* tetragonal MgS₄Zn₃ (space group I4̄2m): HSE calculated E_gap 3.62 eV [measured: Zn0.75Mg0.25S (alloy, P63mc): band gap 3.95 eV (film, 300 K, optical transmission)]
* monoclinic MnSe₆Ta₂ (space group C2/m): HSE calculated E_gap 0.00 eV
* tetragonal GePd₂SiSr (space group P4/nmm): HSE calculated E_gap 0.00 eV
* monoclinic Bi₂Na₃NpTe₆ (space group C2/m): HSE calculated E_gap 2.23 eV
* Tutton salt Rb₂Cu(SO₄)₂·6H₂O: HSE calculated E_gap 4.54 eV
* triclinic C₄H₁₆N₁₀O₆Se (space group P1̄): HSE calculated E_gap 4.41 eV
* monoclinic NbSe₄V (space group P2/m): r2SCAN+rVV10 calculated E_gap 0.00 eV
* C14H30N4O10 (space group P-1): HSE calculated E_gap 4.49 eV
* cubic Ba₄Ga₆O₁₂S (space group I4̄3m): HSE calculated E_gap 3.51 eV
* monoclinic ClI₂NbO (space group C2): HSE calculated E_gap 1.85 eV
* orthorhombic CuInSe₅Sn₂ (space group Cmc2₁): r2SCAN+rVV10 calculated E_gap 0.00 eV
* monoclinic C₆K₄N₆V (space group P2₁/c): HSE calculated E_gap 2.93 eV
* hexagonal Bi₃Sn₃Ti₁₀ (space group P6̄2m): r²SCAN calculated E_gap 0.00 eV
* triclinic Ag₂BaBr₈Np (space group P1̄): r2SCAN+U calculated E_gap 1.06 eV
* tetragonal FeO₆TiW (space group P4₂nm): r2SCAN+U calculated E_gap 1.25 eV
* hexagonal Au₃LiNa₂ (space group P6₃/mmc): HSE calculated E_gap 0.00 eV
* cubic MgNiRhSb (space group F4̄3m): HSE calculated E_gap 0.00 eV
* Cr6AlSi (space group Pm-3): r²SCAN calculated E_gap 0.00 eV
* hexagonal AgKSe (space group P6₃/mmc): HSE calculated E_gap 1.13 eV
* rhombohedral AsNa₄S₈Sc₃ (space group R3̄m): HSE calculated E_gap 2.66 eV
* rhombohedral NpRbSeTe (space group R3m): HSE calculated E_gap 1.82 eV
* monoclinic Ca₄GeI₅ (space group C2/m): r2SCAN+rVV10 calculated E_gap 0.00 eV
* orthorhombic C₈H₁₈BrLiN₂O₄ (space group Fdd2): HSE calculated E_gap 5.88 eV
* orthorhombic NO₅Pu (space group Imm2): HSE calculated E_gap 3.39 eV
* cubic F₃FrMn (space group Pm3̄m): HSE calculated E_gap 5.85 eV
* cubic PaRb₂Se₆U (space group Fm3̄m): HSE calculated E_gap 1.05 eV
* triclinic In₂S₃Si (space group P1̄): HSE calculated E_gap 1.80 eV
* trigonal NbO₆TaZn (space group P3̄1c): HSE calculated E_gap 4.49 eV
* tetragonal Ca₂CoN₂Ni (space group P4₂/mnm): HSE calculated E_gap 0.82 eV
* trigonal As₂CsRbZn₂ (space group P3̄m1): HSE calculated E_gap 1.11 eV
* orthorhombic Ca₃P₃Pd₂ (space group Cmcm): r²SCAN calculated E_gap 0.00 eV
* BaPtV2O8 (space group P-3): HSE calculated E_gap 3.62 eV